First-principles data

Formula, Symmetry, Case, Method, Remark, Result, lab value
rutile MnF2, P42/mnm, -, LDA+U, not the ground state, largest local magnetic moment (spin contribution) 4.681 Bohr magnetons, "ordered moment = 5 μB (rutile, for Mn)"
Ag2CdPb, "Fm-3m, no. 225", -, DFT-PBE, -, cell volume per atom 22.5 Å³/atom, -
Cr3Si-type PtTi3, -, under uniaxial strain of +3% in the [111] direction, MEAM (force field), -, cell volume per atom 16.6 Å³/atom, unstrained PtTi3 (Pm-3n): volume = 15.91 Å³/atom (diffraction)
BGa2Ni3Ti3, "Amm2, no. 38", -, DFT-PBEsol, -, electronic density of states near the Fermi level (within about 0.2 eV) 0.741 states/eV per atom, -
hafnium(III) nitride (HfN), "P63/mmc, no. 194", "5 GPa, relaxed from P63/mmc", DFT (LDA), -, electronic density of states near the Fermi level (within about 0.2 eV) 0.250 states/eV per atom, -
PtSnMoS6, P3m1, -, rev-vdW-DF2, -, unit cell dimension a 3.509 Å; c-axis lattice parameter 16.71 Å; D_calc 5.612 g/cm³; average nearest-neighbour interatomic distance 2.470 Å, -
MgSnTa2O8, Amm2, -, r2SCAN0, -, calculated minimum direct band gap 4.868 eV, -
hafnium nitride bromide (HfNBr), -, two-dimensional crystal, DFT-PBEsol, -, ionisation energy 6.18 eV, -
C3Si2Zr, "P63mc, no. 186", -, DFT-PBEsol, without LO-TO splitting, top zone-centre optical mode 859 cm⁻¹, -
As4CdIn4S, "R3m, no. 160", "+1.5% (10-10) biaxial strain, out-of-plane dimension fixed", DFT-PBEsol, -, E_strain 4.624 meV per atom; direction-averaged in-plane stress σip (positive for tension) 1.821 GPa, -
alpha-quartz silicon(IV) oxide, -, -, MACE-MPA-0 (machine-learned potential), -, energy relative to the Ima2 phase 2.88 meV per atom, -
N2NbTa, "Imm2, no. 44", -, PET-OMAD-S (machine-learned potential), -, K0 308 GPa, -
AlBN2, "P-3m1, no. 164", -, DFT (LDA), -, calculated band gap Eg 1.74 eV, -
As2Hf3S3, "P-62m, no. 189", -, PET-OMAD-S (machine-learned potential), -, formation energy from the elements -1.16 eV/atom, -
barium ferroniobate (Ba2FeNbO6), "P4/mmm, no. 123", "AFM, alternating (110) planes", HSE03, -, largest local magnetic moment (spin contribution) 4.124 Bohr magnetons, -
MgZnO2, Pmn21, +2% biaxial strain in the (001) plane, rigid-ion Morse (force field), -, E_strain 3.362 meV per atom; direction-averaged in-plane stress σip (positive for tension) 1.807 GPa, -
CFK3O3, "R-3c, no. 167", (10-10)-plane biaxial strain: +1%, HSE06@PBE, -, calculated minimum direct band gap 5.588 eV, -
half-Heusler BiNiY, "F-43m, no. 216", -, DFT-HSE06, -, calculated band gap Eg 0.32 eV, -
Co3Lu2Si5, "Ibam, no. 72", -, revPBE, -, electronic density of states near the Fermi level (within about 0.4 eV) 0.497 states/eV per atom; spin polarization around the Fermi energy 1.22 %; largest local magnetic moment (spin contribution) 0.281 Bohr magnetons, -
C2Cs2Pd, "P-3m1, no. 164", -, DFT (LDA), without LO-TO splitting, top zone-centre optical mode 1862 cm⁻¹, "highest zone-centre phonon = 1841 cm⁻¹ (powder, Raman)"
AlAs3Ga2, "Imm2, no. 44", -, GW (G₀W₀@PBE), -, calculated band gap Eg 1.48 eV, -
SiSn, R-3m, "+2% biaxial strain in the (11-20) plane, other dimensions held", DFT-PBEsol, without LO-TO splitting, top zone-centre optical mode 417 cm⁻¹, -
HfO8W3, "C2/m, no. 12", -, revPBE, -, electronic density of states near the Fermi level (within about 0.4 eV) 0.440 states/eV per atom, -
Ca2O8TeW, "I-4, no. 82", (100)-plane biaxial strain: -1%, MACE-MPA-0 (machine-learned potential), -, E_strain 0.658 meV per atom; direction-averaged in-plane stress σip (positive for tension) -0.677 GPa, -
NbO4V, "Pmn21, no. 31", under uniaxial strain of +2.25% in the [010] direction, PBE+U, -, calculated band gap Eg 0.00 eV, -
In2AlP2As, P3m1, -3% biaxial strain in the (0001) plane, SevenNet-0 (machine-learned potential), -, cell volume per atom 24.4 Å³/atom, -
Cs2TlMnH6, Fm-3m, -, DFT-PBEsol, doubtful, electronic density of states near the Fermi level (within about 0.2 eV) 0.431 states/eV per atom, -
AgCoF6K2, "Fm-3m, no. 225", (001)-plane biaxial strain: +0.5%, PET-OMat-S (machine-learned potential), -, E_strain 0.222 meV per atom; direction-averaged in-plane stress σip (positive for tension) 0.472 GPa, -
AsIn4P3, "Cm, no. 8", (010)-plane biaxial strain: -1%, HSE06@PBE, -, calculated minimum direct band gap 1.068 eV, -
CoMn2Pd, "P4/mmm, no. 123", under uniaxial strain of +2% in the [001] direction, DFT-PBEsol, -, unit cell dimension a 2.902 Å; c-axis lattice parameter 6.123 Å; D_calc 8.863 g/cm³; average nearest-neighbour interatomic distance 2.521 Å; shortest Co–neighbor distance in the first coordination shell 2.479 Å; longest Co–neighbour distance in the first coordination sphere 2.479 Å, -
Cd3Se2Te2Zn, "Cm, no. 8", -, DFT (LDA), -, calculated minimum direct band gap 0.402 eV, -
HfMoN2, "P-3m1, no. 164", -, DFT-PBE, -, cell volume per atom 11.0 Å³/atom, -